Computed values

When Li7SbO6 [R3] is calculated with DFT-PBEsol, the calculated smallest direct gap is 3.864 eV.
When vacancy-ordered double perovskite Rb2SnCl6 [Fm-3m] (+1.5% uniaxial strain along [110]) is calculated with DFT-PBEsol, the calculated smallest direct gap is 2.435 eV. As measured, unstrained Rb2SnCl6 (Fm-3m) has an optical gap of 4.42 eV (powder, diffuse reflectance).
When cubic perovskite PbSnO3 [Pm-3m] is calculated with AM05, the calculated smallest direct gap is 2.057 eV. In the lab, PbSnO3 (Fd-3m) shows a band gap of 2.8 eV (powder, UV-vis diffuse reflectance).
When Se [P3_121] is calculated with DFT-HSE06, the calculated smallest direct gap is 1.144 eV. In the lab, it shows a smallest direct gap of 1.95 eV (at an unstated temperature).
When a 2D sheet of InGaSe2 is calculated with r2SCAN+D4, the calculated smallest direct gap is 2.080 eV.
When PbB2GeO6 [R-3] (ε_biax = -1.5% in the (0001) plane) is calculated with HSE06@PBE, the calculated smallest direct gap is 5.830 eV.
We ran HSE06@PBE on K5SnAs3 [P2_1/c] (ε_biax = -0.5% in the (001) plane) and found that its calculated smallest direct gap is 1.258 eV.
We ran HSE06@PBE on Ba3SrTa2O9 [P6_3/mmc] and found that its calculated smallest direct gap is 5.690 eV.
When Ba2SbTaS6 [R-3] is calculated with HSE06@PBE, the calculated smallest direct gap is 1.322 eV.
When BaCaHfZrO6 [Pmmm] (pressurized to 6 GPa) is calculated with PBE0@PBE, the calculated smallest direct gap is 6.112 eV.
We ran PBE0@PBE on wurtzite GaN [P63mc] (+1.5% biaxial strain in the (0001) plane, other dimensions held) and found that its calculated smallest direct gap is 3.332 eV. Experimentally, unstrained GaN (wurtzite, P63mc) has a band gap of 3.39 eV (298 K).
We ran HSE06@PBE on H4NF [P6_3mc] (+2.25% shear deformation between [1-100] and [0001]) and found that its calculated smallest direct gap is 8.233 eV.
When SnGeSSe3 [P3m1] is calculated with GW (G₀W₀@PBE), the calculated smallest direct gap is 1.068 eV.
We ran HSE06@PBE on BaSrZr2O6 [Amm2] and found that its calculated smallest direct gap is 5.430 eV.
When SnGeSb4Se8 [Cm] is calculated with HSE06@PBE, the calculated smallest direct gap is 0.507 eV.
We ran r2SCANh on Hg2SeTe [P3m1] (remark: doubtful: the k-mesh, or the interpolation on it, may be too coarse) and found that its calculated smallest direct gap is 0.235 eV.